K2Mg(SO4)2·6H2O (P21/c): theory against experiment

### Formation energy
| source | value | notes |
|---|---|---|
| r²SCAN | -1.495 eV/atom | calculated |
| expt. | -4538 kJ/mol for K2Mg(SO4)2(H2O)6, or -1.517 eV/atom | formation enthalpy, monoclinic |

### Volume
| source | value | notes |
|---|---|---|
| r²SCAN | 10.47 Å³/atom | calculated |
| expt. | 10.56 Å³/atom | diffraction |
| expt. | 10.65 Å³/atom | diffraction |

### Density
| source | value | notes |
|---|---|---|
| r²SCAN | 2.06 g/cm³ | calculated |
| expt. | 2.028 g/cm³ | picromerite, specific gravity |
| expt. | 2.03 g/cm³ | picromerite, 293 K |
| expt. | 2.1 g/cm³ | schönite |